First-principles data

According to DFT-PBE, orthorhombic PrOS (space group Cmce) has a volume of 19.2 A^3/atom.

At the DFT-HSE06 level, orthorhombic TlTaB2O6 (space group Pmn21) shows a volume of 14.2 A^3/atom.

According to r2SCAN+U, Co4O5 (space group C2/m) has a volume of 10.4 A^3/atom.

At the r2SCAN+U+rVV10 level, Co(OH)3 (space group Cm) shows a volume of 7.1 A^3/atom.

According to DFT-r2SCAN, FeRhF6 (space group Fm-3m) has a volume of 14.7 A^3/atom.

At the DFT-r2SCAN level, trigonal NaUVO6 (space group P3) shows a volume of 13.5 A^3/atom.

At the DFT-r2SCAN level, tetragonal TiNiZn (space group I4mm) shows a volume of 13.3 A^3/atom.

According to DFT-r2SCAN, cubic CoZn6P4 (space group P-43m) has a volume of 16.5 A^3/atom.

At the DFT-r2SCAN level, MgPtSi (space group P-62m) shows a volume of 15.9 A^3/atom.

At the rev-vdW-DF2 level, monoclinic ThSe3 (space group P21/m) shows a volume of 28.9 A^3/atom.

At the DFT-PBE level, monoclinic CsScSn2S6 (space group C2/m) shows a volume of 31.6 A^3/atom.

According to DFT-r2SCAN, Eu(N3)F (space group P4/nmm) has a volume of 13.8 A^3/atom.

According to DFT-r2SCAN, monoclinic NaFe3O2N2 (space group Pc) has a volume of 12.1 A^3/atom.

According to DFT-r2SCAN, tetragonal CePtAl4Si2 (space group P4/mmm) has a volume of 18.1 A^3/atom.

According to DFT-PBE, tetragonal NH4ReO4 (space group I41/a) has a volume of 12.5 A^3/atom. In experiments on NH4ReO4 (I41/a), the volume is 11.18 Å³/atom (80 K, diffraction).

According to r2SCAN+rVV10, monoclinic AuPTe (space group P21) has a volume of 25.1 A^3/atom.

According to DFT-r2SCAN, Np2Pt3Si4 (space group P21/c) has a volume of 17.8 A^3/atom.

According to DFT-PBE, BaSe2 (space group C2/c) has a volume of 33.9 A^3/atom. When it is measured, the volume is 33.10 Å³/atom (diffraction).

According to r2SCAN+rVV10, monoclinic NaLiB2O4 (space group P21/c) has a volume of 9.6 A^3/atom.

According to DFT-r2SCAN, cubic Fe9Ir7 (space group Pm-3m) has a volume of 13.4 A^3/atom.

At the DFT-r2SCAN level, K2Cd(N3)4 (space group P2) shows a volume of 19.0 A^3/atom.

According to DFT-r2SCAN, TmTaRu2 (space group Fm-3m) has a volume of 16.8 A^3/atom.

According to r2SCAN+rVV10, monoclinic PbAu2S2 (space group C2/c) has a volume of 24.1 A^3/atom.

According to r2SCAN+rVV10, triclinic Mg(ClO4)2 (space group P-1) has a volume of 12.3 A^3/atom. When Mg(ClO4)2 (P21/c) is measured, the volume is 12.82 Å³/atom (296 K, diffraction).

At the DFT-r2SCAN level, tetragonal Na2CaCuH5 (space group I4/mcm) shows a volume of 11.3 A^3/atom.

According to r2SCAN+U, rhombohedral CsVF6 (space group R-3) has a volume of 17.0 A^3/atom.

At the PBE+U level, monoclinic NiPd2O4 (space group C2/m) shows a volume of 12.1 A^3/atom.

At the DFT-r2SCAN level, orthorhombic NbCoP (space group Pnma) shows a volume of 12.7 A^3/atom.

At the DFT-r2SCAN level, monoclinic NiTi2S4 (space group C2/m) shows a volume of 16.3 A^3/atom.

At the DFT-r2SCAN level, hexagonal KCdBi (space group P63/mmc) shows a volume of 37.1 A^3/atom.

According to DFT-r2SCAN, trigonal SrCd(SeO4)2 (space group P321) has a volume of 15.8 A^3/atom.

According to r2SCAN+rVV10, hexagonal PrAl3C3 (space group P63/mmc) has a volume of 13.2 A^3/atom.